We ran r2SCAN+rVV10 on arsenic(III) oxide (Cc) (no spin) and found that its calculated energy band gap is 4.36 eV. When As2O3 (phase not stated) is measured, the band gap is 4.0 eV (approximate value).

When hexagonal bismuth phosphate (P3121) is calculated with PBE, the calculated energy band gap is 4.25 eV. As measured, BiPO4 (P21/c) has a band gap of 3.87 eV (powder, diffuse reflectance).

When Bi3O4Br2 (Cmmm) (no spin) is calculated with r2SCAN+rVV10, the calculated energy band gap is 0.19 eV.

When Ga2AgLiTe4 (I-4) is calculated with r2SCAN, the calculated energy band gap is 1.48 eV.

We ran r2SCAN on CrLi2O2 (Immm) and found that its calculated energy band gap is 1.75 eV.

When LiSbSiO5 (C2/c) is calculated with r2SCAN, the calculated energy band gap is 3.70 eV.

When RbSmS2 (R-3m) is calculated with HSE06 (remark: 4f levels left out), the calculated energy band gap is 3.07 eV.

We ran HSE06 on Ruddlesden-Popper ZrBa2O4 and found that its calculated energy band gap is 4.62 eV.

We ran r2SCAN on V3BrCl5 (Cm) and found that its calculated energy band gap is 2.15 eV.

When AgYS2 (R3m) is calculated with HSE06, the calculated energy band gap is 2.67 eV.

When Hf2Ba3O7 (I4/mmm) is calculated with HSE06+D3, the calculated energy band gap is 5.21 eV.

When AlCdSbTe (R3m) is calculated with r2SCAN+rVV10, the calculated energy band gap is 1.50 eV.

We ran r2SCANh on tetragonal perovskite strontium stannate and found that its calculated energy band gap is 3.50 eV. As measured, SrSnO3 (Pnma) has a band gap of 3.93 eV.

When Ni3Mg5Sb (P1) is calculated with r2SCAN, the calculated energy band gap is 0.00 eV.

When AlInZnTe4 (I-4) is calculated with r2SCAN+rVV10, the calculated energy band gap is 1.49 eV.

We ran HSE06 on KAuI4 (P21/c) and found that its calculated energy band gap is 1.53 eV.

When Pt2MgRa (I4/mcm) is calculated with HSE06, the calculated energy band gap is 0.00 eV.

We ran DD-r2SCANH with spin-orbit coupling on Cs2GaH3 (Cmcm) and found that its calculated energy band gap is 2.16 eV.

We ran HSE06 on TlScCs2H6 (Fm-3m) and found that its calculated energy band gap is 3.02 eV.

When ThCaCs2O4 (Pnnm) is calculated with DD-RSH-CAM with spin-orbit coupling, the calculated energy band gap is 5.33 eV.

We ran HSE06 on Rb2PdI4 (P4/mmm) and found that its calculated energy band gap is 1.72 eV.

We ran HSE06 on RbNbMo2Te3 (P21/m) and found that its calculated energy band gap is 0.24 eV.

When chalcopyrite LiInSe2 (I-42d) is calculated with HSE06, the calculated energy band gap is 2.58 eV. When LiInSe2 (orthorhombic, Pna21) is measured, the band gap is 2.86 eV (direct).

When AgBaAs (P63/mmc) is calculated with DD-RSH-CAM with spin-orbit coupling, the calculated energy band gap is 0.57 eV.